Calculated properties

compound	space group	case	experimental value	method	calculated band gap Eg [eV]
Fe3Co	-	(010) film, about 8 Å thick ({110} on the underlying cubic axes), with Pd for the outermost Co	-	r2SCAN	0.00
(100) MgFeF4 surface	Cmmm	10.0 Å thick film	-	PBE	0.00
MgCdHgTe3	Imm2	-	-	HSE06	1.53
(11-20) Sr2NI surface	R-3m	5.9 Å thick film	-	PBEsol	0.37
(110) cubic SrF2 surface	Fm-3m	4.1 Å thick film	-	HSE06@PBE	7.86
beta-Y2Si2O7	C2/m	-	-	PBE	4.86
WZ InP	-	-	InP (P63mc): band gap = 1.42 eV (nanostructure, 300 K, photoluminescence)	PBE+D3	0.53
(11-20) GaAl2P3 surface	P3m1	3.9 Å thick film	-	r2SCAN	2.51
GaAlN2	P3m1	-	-	SCAN	3.30
WSTe	P63mc	-	-	HSEsol	0.88
KBiPb	Imma	-	-	LAK	0.00
(010) TiTa2NbO8 surface	Imm2	10.3 Å thick film	-	HSE03	0.00
LiSbSn2O6	R3	-	-	PBE0	3.11
VMoGe4	P21/m	-	-	PW91	0.00
(11-20) InAlO3 surface	R3c	7.7 Å thick film	-	HSE06@PBE	3.31
BiCrS2Br2	Pmm2	two-dimensional (2D) nanosheet, 2-layer	-	rev-vdW-DF2	0.00